{"formula": "bcc tungsten", "experimental value": "volume = 15.85 Å³/atom (298 K, diffraction)", "xc": "PBEsol", "volume [Å³/atom]": 15.5}
{"formula": "RbP3C5", "sg": "No. 38", "xc": "PBEsol", "volume [Å³/atom]": 19.0}
{"formula": "Hf3TiN4", "sg": "No. 139", "case": "(001)-plane biaxial strain: +1.2%", "xc": "PET-MAD-S 1.6 (machine-learned potential)", "volume [Å³/atom]": 11.4}
{"formula": "Sr2Zr2Sb3Cl3", "sg": "No. 38", "xc": "PET-OMAD-S (machine-learned potential)", "volume [Å³/atom]": 29.4}
{"formula": "Cd3MgSe3Te", "sg": "P3m1", "case": "+1.5% uniaxial strain along [11-20]", "xc": "PBEsol", "volume [Å³/atom]": 29.5}
{"formula": "PdCuCo4", "sg": "No. 123", "xc": "MACE-MPA-0 (machine-learned potential)", "volume [Å³/atom]": 15.0}
{"formula": "In3V3N8", "sg": "P-6", "case": "-0.8% biaxial strain in the (0001) plane", "xc": "PET-OMat-S+D3(BJ) (machine-learned potential)", "volume [Å³/atom]": 14.6}
{"formula": "TiSi5N8", "sg": "No. 82", "xc": "GFN1-xTB (tight binding)", "volume [Å³/atom]": 10.4}
{"formula": "BiSbS3", "sg": "No. 8", "xc": "PBE+D3(BJ)", "volume [Å³/atom]": 24.2}
{"formula": "B5NP4", "sg": "No. 160", "xc": "GFN1-xTB (tight binding)", "volume [Å³/atom]": 10.8}
{"formula": "SnSi2", "sg": "No. 74", "case": "at p = 3 GPa", "xc": "GFN1-xTB (tight binding)", "volume [Å³/atom]": 23.8}
{"formula": "Y2InN3", "sg": "No. 164", "case": "at p = 5 GPa", "xc": "PBE+D3(BJ)-ATM", "volume [Å³/atom]": 13.5}
{"formula": "SrFe2ZrO6", "sg": "No. 155", "xc": "CHGNet 0.3.0 (machine-learned potential)", "volume [Å³/atom]": 11.8}
{"formula": "Ga4SbP3As2", "sg": "No. 8", "xc": "GFN1-xTB (tight binding)", "volume [Å³/atom]": 23.8}
{"formula": "YSc4GaN6", "sg": "Cmmm", "case": "+0.8% biaxial strain in the (010) plane", "xc": "PBEsol", "volume [Å³/atom]": 11.6}
{"formula": "MgCd2Te3", "sg": "No. 36", "xc": "PBEsol", "volume [Å³/atom]": 33.9}
{"formula": "WMoS3Se", "sg": "No. 156", "case": "uniaxially strained by -1.5% along [1-100]", "xc": "PET-OMat-S+D3(BJ) (machine-learned potential)", "volume [Å³/atom]": 18.0}
{"formula": "TiNbGe2", "sg": "No. 65", "case": "(001)-plane biaxial strain: -0.5%", "xc": "PBE", "volume [Å³/atom]": 16.6}
{"formula": "tetragonal barium peroxide", "sg": "No. 139", "case": "(110)-plane biaxial strain: -2%", "experimental value": "unstrained BaO2 (I4/mmm): volume = 16.33 Å³/atom (diffraction)", "xc": "PBE", "volume [Å³/atom]": 16.5}
{"formula": "PbZnSeTe", "sg": "No. 160", "xc": "PBEsol", "volume [Å³/atom]": 25.3}
{"formula": "Na2TiWO6", "sg": "No. 146", "xc": "PET-OMAD-S (machine-learned potential)", "volume [Å³/atom]": 11.3}
{"formula": "Ag3Au3Sb2", "sg": "No. 160", "xc": "PET-OMat-S (machine-learned potential)", "volume [Å³/atom]": 20.1}
{"formula": "NbSiC2", "sg": "No. 160", "xc": "SevenNet-l3i5 (machine-learned potential)", "volume [Å³/atom]": 12.4}
{"formula": "TiWN2", "sg": "No. 123", "xc": "PBEsol", "volume [Å³/atom]": 9.6}